1. B20 CoSi (P213), -2.4% uniaxial strain along [110]: r²SCAN elastic strain energy 6.805 meV atom⁻¹, tension-positive uniaxial stress -8.756 GPa
2. Pb4SnS4Se (R-3m, rhombohedral), +1% biaxial strain in the (0001) plane: vdW-DF-cx atomic volume 26.2 Å^3/atom
3. Ti2Co3Al (Cmmm, orthorhombic): rSCAN computed energy gap 0.00 eV
4. BaSr4N2Te2 (C2/m, monoclinic): HSE06 atomic volume 31.8 Å^3/atom
5. ThCr2Si2-type SrRh2As2, +2.4% uniaxial strain along [001]: CHGNet 0.3.0 (machine-learned potential) (remark: without LO-TO splitting) highest Γ-point phonon frequency 209 cm⁻¹
6. CoPtCu (Imm2, orthorhombic): PET-OMat-S (machine-learned potential) (remark: without LO-TO splitting) highest Γ-point phonon frequency 222 cm⁻¹
7. MoNi3 (Pmmm, orthorhombic): MACE-MPA-0 (machine-learned potential) incompressibility 209 GPa
8. CsInI2 (C2/c): LDA (remark: doubtful: it relaxed to a cell whose proportions differ from the given one's by over 8%) heat of formation -1.26 eV per atom
9. TiPdNiGa (F-43m): PBEsol heat of formation -0.59 eV per atom
10. Sc6O (P-31m, trigonal), at 0.5 GPa: HSE06 lowest zone-center optical phonon frequency (negative if imaginary) 145.0 cm⁻¹
11. TiPtCu (P-6m2, hexagonal): PET-OMAD-S (machine-learned potential) atomic volume 14.1 Å^3/atom
12. Li2Mg2AlGaO6 (C2, monoclinic): PBEsol heat of formation -2.50 eV per atom
13. HfSnSi2O8 (I-4m2, tetragonal): r²SCAN (remark: without LO-TO splitting) highest Γ-point phonon frequency 1018 cm⁻¹
14. ScNi6P4 (P-6m2): rVV10 heat of formation -0.60 eV per atom
15. HfTiZnIn (P4mm, tetragonal): HSE03 lowest zone-center optical phonon frequency (negative if imaginary) 95.67 cm⁻¹
16. YHf2N3 (P-3m1): PBEsol incompressibility 243 GPa
17. CuNb2S5O (P1, triclinic): vdW-DF-cx+U mean density of states in a window of roughly ±0.4 eV centred on E_F 0.307 states/eV per atom
18. Zn3PBrI2 (Pm, monoclinic): r²SCAN atomic volume 28.8 Å^3/atom
19. Cu4SnSiS6 (Cm, monoclinic), -3.6% biaxial strain in the (001) plane: LDA elastic strain energy 24.86 meV atom⁻¹, average in-plane normal stress (+ tensile, − compressive) -6.294 GPa
20. Cs2Sn2Cl5I (Amm2), -2% biaxial strain in the (001) plane: MACE-MPA-0 (machine-learned potential) (remark: without LO-TO splitting) highest Γ-point phonon frequency 245 cm⁻¹
21. Ti3Cu (Fm-3m, cubic): HSE12s (remark: without LO-TO splitting) highest Γ-point phonon frequency 273 cm⁻¹
22. CaRu2Sb2 (I4/mmm), on the lattice of LaRu2Sb2: HSE06 lowest zone-center optical phonon frequency (negative if imaginary) 107.5 cm⁻¹
23. Nb10CoIr (C2/m): PBEsol (remark: doubtful: the cell and its end members may not have kept one structure) energy of mixing ΔE_mix (reference states: Nb5Ir and Nb5Co, both in space group Cmmm) -1.304 meV atom⁻¹
24. alpha-WSnO4, +1.5% biaxial strain in the (100) plane: r²SCAN+SOC atomic volume 14.1 Å^3/atom; vs experiment: unstrained WSnO4 (Pnna): volume = 13.65 Å³/atom (diffraction)